Simulation summary

compound, space group, functional, result, experiment
rhombohedral lithium cerium oxide Li8CeO6, R-3, HSE06, calculated min. direct gap 4.71 eV; mass per unit volume 3.37 g/cc; energy relative to the most stable decomposition products 12 meV per atom, -
columbite-(Fe) (iron(II) niobate), -, r2SCAN+U, calculated min. direct gap 1.90 eV, "band gap 2.08 eV (columbite, Fe2+ to Nb5+ charge transfer)"
monoclinic Ni(BF4)F, C2/c, HSE06, calculated min. direct gap 5.81 eV, -
zinc-blende cadmium selenide, -, r2SCAN+rVV10, calculated min. direct gap 1.02 eV, "band gap 1.7 eV (sphalerite, 300 K, direct)"
trigonal sulphur, P3221, HSE06, calculated min. direct gap 3.00 eV, -
trigonal Sr2SCl2, P-3m1, HSE06+D3, calculated min. direct gap 5.12 eV; calculated band gap with SOC 4.82 eV; mass per unit volume 3.37 g/cc; energy relative to the most stable decomposition products 60 meV per atom, -
orthorhombic AcAsO, P2221, HSE06, calculated min. direct gap 1.09 eV, -
orthorhombic strontium aluminum oxide Sr2Al6O11, Pnnm, HSE06, calculated min. direct gap 5.99 eV; calculated band gap with SOC 5.99 eV, -
monoclinic potassium niobium chloride K2Nb3Cl9, C2/m, HSE06, calculated min. direct gap 1.64 eV; mass per unit volume 2.95 g/cc; energy relative to the most stable decomposition products -40 meV per atom, -
Sc2Ti2O7, C2/m, r2SCAN+U+rVV10, calculated min. direct gap 4.42 eV, -
hexagonal barium hexagallate, P63mc, HSE06, calculated min. direct gap 4.14 eV; mass per unit volume 6.31 g/cc; energy relative to the most stable decomposition products 11 meV per atom, -
orthorhombic sodium palladium selenide Na2PdSe2, Cmc21, r2SCAN, calculated min. direct gap 1.40 eV, -
hexagonal strontium gallate, P63, HSE06, calculated min. direct gap 4.69 eV, -
tetragonal tin molybdenum oxide SnMoO4, I41md, HSEsol, calculated min. direct gap 0.99 eV; mass per unit volume 6.74 g/cc; energy relative to the most stable decomposition products 63 meV per atom, -
pyrochlore Bi2Sn2O7, Fd-3m, HSE06, calculated min. direct gap 4.21 eV, -
orthorhombic potassium cadmium oxide K2CdO2, Pbcn, HSE06, calculated min. direct gap 2.78 eV, -
trigonal barium antimonate, P-31m, HSE06, calculated min. direct gap 5.01 eV; calculated band gap with SOC 4.93 eV; mass per unit volume 5.58 g/cc; energy relative to the most stable decomposition products -181 meV per atom, -
Ba3MgTaNbO9, P3m1, HSE06, calculated min. direct gap 4.73 eV, -
rhombohedral AlSiTe, R-3m, HSE06, calculated min. direct gap 1.93 eV, -
NiTe2O5, Pnma, r2SCANh, calculated min. direct gap 3.79 eV; mass per unit volume 5.73 g/cc; energy relative to the most stable decomposition products 9 meV per atom, density 5.71 g/cm³ (single crystal)
tetragonal lithium copper gallium telluride LiCuGa2Te4, I-4, HSE06, calculated min. direct gap 1.83 eV, -
RbGa(SeO4)2, P321, HSE06, calculated min. direct gap 4.89 eV; calculated band gap with SOC 4.82 eV, -
orthorhombic barium metaniobate, Pmma, r2SCANh, calculated min. direct gap 3.77 eV; calculated band gap with SOC 3.15 eV; mass per unit volume 5.52 g/cc; energy relative to the most stable decomposition products 36 meV per atom, "BaNb2O6 (C2221): band gap 3.77 eV (powder, diffuse reflectance); BaNb2O6 (orthorhombic): density 5.44 g/cm³ (298 K)"
orthorhombic hafnium carbodiimide, Pbcn, r2SCAN, calculated min. direct gap 3.11 eV, -